With DFT (r2SCAN), we obtain for barium hafnium lead oxide (Ba2HfPbO6) [P4/mmm] (-2.4% uniaxial strain along [001]) a lattice constant a of 4.255 angstrom, a cell parameter along the c axis of 8.242 angstrom, a crystal density of 8.416 g/cc, a mean nearest-neighbor separation of 2.258 angstrom, a shortest O–X distance (X in the first shell) of 2.016 angstrom and an average lateral strain of 0.550 %. With DFT (PBEsol), we obtain for tetrataenite (FeNi) (-1% uniaxial strain along [110]) an average volume per atom of 10.7 Å³ per atom. As measured, unstrained FeNi (P4/mmm) has a volume of 11.49 Å³/atom (diffraction). With revPBE, we obtain for Sr2PbSnO6 [P4/mmm] (remark: doubtful) an average DOS within approximately ±0.2 eV of the Fermi level of 0.032 states/eV per atom. Calculations on Li2SiO3 [Cmc21] (-2.4% biaxial strain in the (001) plane) with DFT (r2SCAN) yield an average electron effective mass of 0.57 m0.